Simulation summary

* TaVPt₂ (No. 69): r2SCAN lattice constant a 5.471 Å, lattice constant b 5.477 Å, lattice constant c 8.051 Å, density 17.13 g/cm³, mean distance to the nearest neighbour 2.736 Å, mean distance from V to its 12 nearest neighbours 2.774 Å
* Al₃BN₂P₂ (No. 115): r2SCAN lattice constant a 3.319 Å, lattice constant c 9.327 Å, density 2.937 g/cm³, mean distance to the nearest neighbour 1.956 Å
* Mg₃Y (No. 221): r2SCAN lattice constant a 4.666 Å, density 2.646 g/cm³, mean distance to the nearest neighbour 3.299 Å
* LiAgS (No. 67): HSE06 lattice constant a 6.015 Å, lattice constant b 6.468 Å, lattice constant c 5.972 Å, density 4.199 g/cm³, mean distance to the nearest neighbour 2.421 Å
* AgLi2LaP2 (P-3m1): HSE06 lattice constant a 4.270 Å, lattice constant c 6.878 Å, density 4.933 g/cm³, mean distance to the nearest neighbour 2.656 Å, shortest distance from P to its first shell of neighbours 2.565 Å, longest distance from P to its first shell of neighbours 3.030 Å
* GaSBr (No. 31): r2SCAN+D3(BJ) lattice constant a 3.693 Å, lattice constant b 7.863 Å, lattice constant c 5.278 Å, density 3.937 g/cm³, mean distance to the nearest neighbour 2.285 Å
* LiYS2 (I41/amd): r2SCAN lattice constant a 5.427 Å, lattice constant c 11.14 Å, density 3.238 g/cm³, mean distance to the nearest neighbour 2.714 Å
* SrCaY₂Au₄Zn₄ (No. 12), under biaxial strain of -2.4% in the (001) plane: r2SCAN lattice constant a 16.57 Å, lattice constant b 4.412 Å, lattice constant c 7.925 Å, density 8.639 g/cm³, mean distance to the nearest neighbour 2.767 Å, shortest distance from Zn to its first shell of neighbours 2.585 Å
* AlSn₃C₃N (No. 6): HSE06 lattice constant a 5.629 Å, lattice constant b 3.467 Å, lattice constant c 5.985 Å, density 6.158 g/cm³, mean distance to the nearest neighbour 2.079 Å, β of the conventional cell 90.35 °
* PdSi₂ (No. 225): r2SCAN lattice constant a 5.771 Å, density 5.620 g/cm³, mean distance to the nearest neighbour 2.499 Å, mean distance from Pd to its 8 nearest neighbours 2.499 Å
* MgLa₂SiO₆ (No. 87): r2SCAN lattice constant a 5.375 Å, lattice constant c 7.649 Å, density 6.406 g/cm³, mean distance to the nearest neighbour 1.967 Å, shortest distance from Si to its first shell of neighbours 1.793 Å, longest distance from Si to its first shell of neighbours 1.796 Å
* beta-SiC, under biaxial strain of +1.5% in the (111) plane: r2SCAN lattice constant a 4.396 Å, density 3.135 g/cm³, mean distance to the nearest neighbour 1.889 Å, shortest distance from Si to its first shell of neighbours 1.889 Å, longest distance from Si to its first shell of neighbours 1.909 Å, strain normal to the (111) plane -0.269 % [observed: unstrained SiC (3C, F-43m): a = 4.359 Å (300 K); unstrained SiC (β, F-43m): density 3.2 g/cm³ (powder)]
* CuFePtNi3 (P4mm): PBEsol lattice constant a 2.592 Å, lattice constant c 10.34 Å, density 11.72 g/cm³, mean distance to the nearest neighbour 2.484 Å, mean distance from Cu to its 12 nearest neighbours 2.515 Å
* Cs₂Pt (No. 225): r2SCAN lattice constant a 8.150 Å, density 5.654 g/cm³, mean distance to the nearest neighbour 3.529 Å
* Pt₂AgAu₅ (No. 139), -1% strain applied along the [110] axis: r2SCAN lattice constant a 5.772 Å, lattice constant c 8.090 Å, density 18.28 g/cm³, mean distance to the nearest neighbour 2.863 Å, shortest distance from Ag to its first shell of neighbours 2.863 Å, longest distance from Ag to its first shell of neighbours 2.886 Å
* antiperovskite Ca₃NSb: PBEsol lattice constant a 4.801 Å, density 3.841 g/cm³, mean distance to the nearest neighbour 2.600 Å, shortest distance from Ca to its first shell of neighbours 2.401 Å, longest distance from Ca to its first shell of neighbours 2.401 Å [observed: a = 4.854 Å (powder X-ray diffraction)]